Calculated properties

Formula & Space group & System & Method & Remark & Result & experimental value \\
\hline
Ge3SiO8 & C2/m & - & WC & - & formation enthalpy -2.0 eV atom⁻¹ & - \\
rock-salt YSb & Fm-3m & - & WC & - & density of states within about 0.4 eV of the Fermi energy 0.158 states/eV per atom & - \\
MnAu$_2$(001) slab & No. 139 & film thickness 8.6 Å & DFT (PBEsol) & - & mean nearest-neighbour (NN) spacing 2.739 Å; slab thickness between the outermost nuclei 7.122 Å; minimum nearest-neighbour distance 2.719 Å & - \\
Zn$_3$S$_2$Se & No. 44 & - & PET-MAD-S 1.6+D3(BJ) (machine-learned potential) & - & formation enthalpy -1.0 eV atom⁻¹ & - \\
HfSnS$_2$Se$_2$ & No. 10 & ultrathin sheet, 1-layer & DFT (LDA) & doubtful: it includes the strain energy of another functional's geometry & formation enthalpy -0.8 eV atom⁻¹ & - \\
Ni$_2$HgSi(110) slab & No. 123 & film thickness 8.1 Å & DFT (PBE) & - & vacuum work function 4.6 eV & - \\
In6AlGaN8 & Cm & - & MS2 & - & calculated bandgap 0.3 eV & - \\
Fe2Co4Ni & - & (100) film, about 10 Å thick (on the ordered crystal's own axes), with Pt for the outermost Co & DFT (PBE) & - & density of states within about 0.2 eV of the Fermi energy 0.995 states/eV per atom; spin polarization near E$_F$ -56.95 %; largest local magnetic moment (spin contribution) 2.782 μB & - \\
ordered In$_{0.5}$Al$_{0.5}$N(110) slab & No. 122 & film thickness 8.3 Å & DFT (PBEsol) & - & EA 4.4 eV & - \\
ZnTiAs$_2$S$_8$ & No. 5 & ultrathin sheet, 2-layer stack & rev-vdW-DF2 & - & calculated direct band gap 0.309 eV & - \\
Co2SbAsS2 & P21 & - & DFT (PBE) & - & calculated direct band gap 0.702 eV & - \\
KAg2NbS4 & I-42m & - & DFT (PBE) & - & ρ 3.801 g/cm³; mean nearest-neighbour (NN) spacing 2.478 Å; Nb–neighbour distance averaged over the 4 closest atoms 2.298 Å & - \\
niobium disulfide (NbS$_2$) & - & neutral S vacancy (V$_{\mathrm{S}}$) in a sheet, supercell of 36 atoms & DFT (LDA) & - & distance between the outermost atomic planes 3.339 Å; average outward movement of the atoms coordinating the defect site 0.419 Å; max. displacement of host atoms 0.434 Å & - \\
ordered Zr$_{0.5}$Ti$_{0.5}$O$_2$(001) slab & No. 18 & film thickness 11.4 Å & DFT (PBE) & - & calculated direct band gap 2.535 eV & bulk Zr0.5Ti0.5O2 (alloy, Pbcn): band gap = 3.65 eV (diffuse reflectance at room temperature) \\
TiFe & - & (110) slab, about 12 Å thick, with chromium in place of the outermost iron & AM05 & - & density of states within about 0.2 eV of the Fermi energy 0.802 states/eV per atom & - \\
MnCuZn$_2$ & No. 123 & - & DFT (PBEsol) & - & density of states within about 0.2 eV of the Fermi energy 0.499 states/eV per atom; average Fermi velocity 5.231 10⁵ m/s; spin polarization near E$_F$ -33.86 %; largest local magnetic moment (spin contribution) 2.834 μB & - \\
TiGe$_2$O$_6$ & No. 5 & - & DFT (PBEsol) & - & ρ 3.501 g/cm³; unit cell dimension a 9.525 Å; length of lattice vector b 4.985 Å; unit-cell parameter c 5.778 Å; lattice angle β of the conventional cell 91.49 deg; Ti–neighbour distance averaged over the 4 closest atoms 1.809 Å & - \\
TiMoS$_2$Se$_2$ & No. 156 & neutral interstitial Mo (Mo$_{\mathrm{i}}$), vs. pure elements, 24 atoms/cell & rVV10 & - & E$_{form}$ 0.3 eV & - \\
trigonal Te & P3121 & (0001) surface, 11.9 Å film & PBEsol+D3 & - & EA 5.0 eV & Te (P3121): electron affinity = 4.6 eV \\
TiPtSi(001) slab & No. 62 & film thickness 11.0 Å & DFT (PBEsol) & - & surface formation energy 2.6 J/m² & - \\
wurtzite aluminum arsenide & - & - & HSE06@PBE & - & calculated direct band gap 2.490 eV & AlAs (F-43m): smallest direct gap = 3.0 eV (298 K) \\
Cu$_3$Sn & No. 194 & neutral N in an interstitial position (N$_{\mathrm{i}}$), supercell of 24 atoms & DFT (r2SCAN) & - & density of states within about 0.4 eV of the Fermi energy 0.292 states/eV per atom & - \\
Zn2SnSiO6 & R3 & neutral Sn vacancy, 40-atom cell, from the pure elements & PET-OMat-S (machine-learned potential) & - & E$_{form}$ 8.3 eV & - \\
InB2N3 & Cmc21 & Si substituting for B (site 2 of 2), 1 in 16 & DFT (PBEsol) & - & unit cell dimension a 2.792 Å; length of lattice vector b 16.43 Å; unit-cell parameter c 4.424 Å; mean dopant-site bond length (CN = 4) 1.755 Å; relative change in volume per atom 2.174 % & - \\
tin carbide (SnC) & No. 186 & neutral Sn vacancy (V$_{\mathrm{Sn}}$) (site 2 of 2), supercell of 32 atoms & DFT (PBEsol) & - & average outward movement of the atoms coordinating the defect site 0.207 Å; max. displacement of host atoms 0.224 Å & - \\
WC-type niobium nitride(11$\bar{2}$0) slab & No. 187 & film thickness 7.4 Å & revPBE & - & calculated bandgap 0.0 eV & bulk NbN (phase not stated): band gap = 0 eV (a metal, no gap) \\
GaAlO$_3$ & No. 148 & neutral Ga vacancy (V$_{\mathrm{Ga}}$), supercell of 40 atoms & DFT (PBEsol) & - & average outward movement of the atoms coordinating the defect site 0.133 Å; max. displacement of host atoms 0.182 Å & - \\
ordered Cd$_{0.5}$Zn$_{0.5}$O(11$\bar{2}$0) slab & No. 156 & film thickness 5.2 Å & PBE+D3(BJ) & doubtful: it includes the strain energy of another functional's geometry & surface formation energy 1.1 J/m² & - \\
Al$_3$PAs$_2$ & No. 44 & Cd-for-Al substitution (Cd$_{\mathrm{Al}}$) (next to 2 As and 2 P), site fraction 1/15 & DFT (r2SCAN) & - & calculated maximum gap around the Fermi energy 1.754 eV; calculated HOMO-LUMO gap 0.000 eV & - \\
silicon carbide (SiC) & No. 166 & (11$\bar{2}$0) surface plane, film thickness 6.2 Å & non-SCC DFTB (tight binding) & - & surface formation energy 2.3 J/m² & SiC (hexagonal, P63mc): mean surface energy = 3 J/m² \\
AlGa$_2$B$_3$N$_3$As$_3$ & No. 189 & - & optB88-vdW & - & directionally averaged hole effective mass (harmonic mean) 0.223 m_0 & - \\
ordered Ga$_{1.5}$Al$_{0.5}$O$_3$ & No. 146 & neutral Al vacancy (V$_{\mathrm{Al}}$), vs. pure elements, 40 atoms/cell & DFT (r2SCAN) & - & E$_{form}$ 13.0 eV & - \\